Compound; Space group; System; experimental value; Functional; Result
ScSbSe; -; (110) thin film, film thickness ~11 Å, plane indexed on the ordered lattice, Al replacing the outermost Sc atoms; -; r²SCAN; E_vac − EF 3.8 eV
Na3MoO3F3; R3; -; volume 13.31 Å³/atom (diffraction); HSE; average volume per atom 13 Å³ per atom